{"formula": "Cd5Se2Te3", "sg": "I-4m2", "case": "at p = 4 GPa", "xc": "r2SCAN+rVV10", "orientationally averaged effective hole mass (harmonic average) [m_e]": 0.224}
{"formula": "ZrTi6Co3Pt18 intermetallic", "sg": "P-3m1", "xc": "GGA-PBE", "net magnetization [μB/atom]": 0.09}
{"formula": "CoNiIn", "sg": "P3m1", "xc": "GGA-PBE", "average DOS within approximately ±0.2 eV of the Fermi level [states/eV per atom]": 0.938, "spin polarization near the Fermi level [%]": -45.61, "maximum local spin moment [μB]": 1.107}
{"formula": "rock-salt cadmium sulphide", "sg": "Fm-3m", "xc": "PBE+D3(BJ)", "calculated density [g cm⁻³]": 6.002, "mean NN distance [Å]": 2.714, "lattice parameter a [Å]": 5.428, "closest interatomic contact involving cadmium [Å]": 2.714, "expt.": "a = 5.464 Å (powder); CdS (P63mc): density = 4.82 g/cm³ (300 K)"}
{"formula": "Hg4S5Sn2Te", "sg": "P3m1", "case": "at p = 2 GPa", "xc": "r2SCAN+D3(BJ)", "average DOS within approximately ±0.4 eV of the Fermi level [states/eV per atom]": 0.230}
{"formula": "WCoSi (tungsten cobalt silicide)", "sg": "P3_112", "xc": "DFT-LDA", "average DOS within approximately ±0.2 eV of the Fermi level [states/eV per atom]": 0.760}
{"formula": "elemental silver (Ag)", "sg": "C2/m", "xc": "GGA-PBE", "average DOS within approximately ±0.2 eV of the Fermi level [states/eV per atom]": 0.273, "mean Fermi speed [10⁵ m/s]": 13.93}
{"formula": "YBa2NbO6 (yttrium barium niobium oxide)", "sg": "P4/mmm", "xc": "GGA-PBE", "formation enthalpy [eV per atom]": -2.98}
{"formula": "D023 TiAl3", "sg": "I4/mmm", "xc": "PET-OMat-S (machine-learned potential)", "formation enthalpy [eV per atom]": -0.39, "expt.": "TiAl3 (DO22, I4/mmm): formation enthalpy = -146.4 kJ/mol (298 K)"}
{"formula": "MgLaYO4", "sg": "I4mm", "xc": "MACE-MPA-0 (machine-learned potential)", "average volume per atom [A^3/atom]": 13.1}
{"formula": "sodium sulphide (Na2S)", "sg": "Fm-3m", "case": "at p = 4 GPa", "xc": "GGA-PBEsol", "average volume per atom [A^3/atom]": 20.6, "expt.": "Na2S (Fm-3m) at ambient pressure: volume = 23.39 Å³/atom (diffraction)"}
{"formula": "GaAl2P3 (gallium aluminum phosphide)", "sg": "I-4m2", "xc": "PET-MAD-S 1.6 (machine-learned potential)", "average volume per atom [A^3/atom]": 20.4}
{"formula": "HfSe2Te2W", "sg": "P2/m", "xc": "r²SCAN", "calculated density [g cm⁻³]": 8.127, "mean NN distance [Å]": 2.655, "lattice parameter a [Å]": 6.305, "cell length b [Å]": 3.631, "unit-cell parameter c [Å]": 6.929, "angle between the a and c axes of the conventional cell [degrees]": 92.71}
{"formula": "TaNbC2 (tantalum niobium carbide)", "sg": "P-6", "xc": "PET-MAD-S 1.6 (machine-learned potential)", "remark": "without LO-TO splitting", "highest Γ-point phonon frequency [cm^-1]": 780}
{"formula": "Cu2GaAlO4 (copper gallium aluminum oxide)", "sg": "P-3m1", "case": "uniaxially strained by -1% along [11-20]", "xc": "DFT-LDA", "average volume per atom [A^3/atom]": 10.1}
{"formula": "Ag2NiSn intermetallic", "sg": "Pm", "case": "+1.5% (001) biaxial strain", "xc": "PET-OMat-S (machine-learned potential)", "E_strained − E_unstrained [meV atom⁻¹]": 2.510, "average in-plane normal stress (+ tensile, − compressive) [GPa]": 1.546}
{"formula": "Ti3TaSi8 (titanium tantalum silicide)", "sg": "Cm", "xc": "GGA-PBE", "mean distance between the tantalum site and the 10 closest atoms [Å]": 2.700}
{"formula": "CuGaCl4 (copper gallium chloride)", "sg": "P2/m", "xc": "PBE+D3(BJ)", "average volume per atom [A^3/atom]": 21.2, "expt.": "CuGaCl4 (P-42c): volume = 24.90 Å³/atom (288 K, diffraction)"}
{"formula": "ZrWN2", "sg": "P-6", "xc": "GGA-PBEsol", "remark": "doubtful: it includes the strain energy of another functional's geometry", "formation enthalpy [eV per atom]": -1.18}
{"formula": "Sr2HfSnO6", "sg": "I4/m", "xc": "r²SCAN", "calculated bandgap energy [eV]": 4.99}
{"formula": "InGaSe3 (indium gallium selenide)", "case": "sheet, uniaxially strained in-plane by +2%, normal to a shortest lattice vector, remaining dimensions unchanged", "xc": "GGA-PBEsol", "remark": "doubtful", "VBM depth below vacuum [eV]": 6.10}
{"formula": "SeTe3Zr2", "sg": "P-3m1", "xc": "GGA-PBE", "calculated bandgap energy [eV]": 0.00}
{"formula": "Li2TiWO6 (lithium titanium tungsten oxide)", "sg": "R3", "case": "at p = 6 GPa", "xc": "MS2", "calculated bandgap energy [eV]": 3.89}
{"formula": "Ga2AlAs3 (gallium aluminum arsenide)", "sg": "Imm2", "case": "-2% (001) biaxial strain", "xc": "GGA-PBEsol", "distance from aluminum to the furthest atom in its first coordination sphere [Å]": 2.442, "out-of-plane strain ε_⊥ for the (001) orientation [%]": 1.860}